Simulation summary

Within rev-vdW-DF2, a sheet of CrCl3 [C2/m] (2 layers) is found to have a cleavage energy of 0.22 J/m².

Within DFT (PBE), the Cu(Ir) defect in IrPd2 [#164] (1 out of 9) is found to have a density of states within about 0.4 eV of the Fermi level of 1.481 states/eV per atom.

Within DFT (PBE), NiFe [#187] is found to have a calculated band gap of 0.00 eV.

Within DFT (PBEsol), Y4In3Cu [#229] is found to have a bulk modulus of 68 GPa.

ordered InP0.4As0.4Sb0.2 [#44] was studied in DFT (PBE), where its bulk modulus equals 49 GPa.

Within HSE06@PBE, the Br(i) (q = 0) defect in SiS2-type BeBr2 (cell size N_atoms = 30) is found to have a calculated widest gap near the Fermi level of 3.983 eV, a calculated gap between filled and empty levels of 1.680 eV, a net spin moment of the cell of 1 μB and a largest spin moment on one atom of 0.303 μB.

The V(Mo) (q = 0) defect in ordered W0.5Mo0.5PAs [#8] (cell size N_atoms = 36) was studied in DFT (PBEsol), where its density of states within about 0.4 eV of the Fermi level equals 0.277 states/eV per atom.

The V(S) (q = 0) defect (site 4 of 4) in NbWMo2S8 [#25] (cell size N_atoms = 24) was studied in rev-vdW-DF2, where its density of states within about 0.4 eV of the Fermi level equals 0.238 states/eV per atom.

Within r2SCAN meta-GGA, the Al(Sn) defect in CdSnSb2 [#160] (1 out of 7) (remark: doubtful: it includes the strain energy of another functional's geometry) is found to have a substitution energy of -0.32 eV.

Experimentally, GeS (Pnma) has an electron affinity of 4.11 eV (photoemission ionisation energy minus band gap). Within revPBE, a nanosheet of α-GeS (1L nanosheet) is found to have an electron affinity of 3.16 eV.

Within DFT (PBE), ordered PdTe0.5Se1.5 [#4] is found to have a transverse speed of sound in a polycrystal of 1.468 km/s and an elastic Debye temperature of 163.6 K.

Within WC, MnCo3(110) surface [#123] (t_film = 5.9 Å) is found to have a net moment of 2.06 μB per atom.